Computed values

LDA predicts that PBr3 [P63] has a bulk modulus of 24 GPa.

SevenNet-0 (machine-learned potential) gives Ba2O6SnZr [No. 123] a bulk modulus of 146 GPa.

MACE-MPA-0 (machine-learned potential) gives CdLaLi2 [No. 225] (at the lattice parameters of Li2LaIn) a bulk modulus of 32 GPa.

MACE-MPA-0 (machine-learned potential) predicts that CaO2SeTi [No. 123] has a bulk modulus of 101 GPa.

MACE-MPA-0 (machine-learned potential) predicts that O6PbSnSr2 [No. 123] has a bulk modulus of 127 GPa.

LDA predicts that MoTe4W [No. 187] has a bulk modulus of 46 GPa.

PBEsol gives GeO8Si2Sn [No. 10] a bulk modulus of 255 GPa.

rigid-ion Morse (force field) predicts that GeSnO4 [Cmmm] has a bulk modulus of 247 GPa.

MACE-MPA-0 (machine-learned potential) gives C4MoSi3 [No. 8] a bulk modulus of 186 GPa.

MACE-MPA-0 (machine-learned potential) gives CrHf5N6 [No. 123] a bulk modulus of 269 GPa.

Measurements on La2O3 (P-3m1) find a bulk modulus of 102 GPa (powder, high-pressure X-ray diffraction). PBEsol gives hexagonal lanthanum oxide [No. 164] a bulk modulus of 124 GPa.

MACE-MPA-0 (machine-learned potential) predicts that KO6RbSb2 [No. 123] has a bulk modulus of 126 GPa.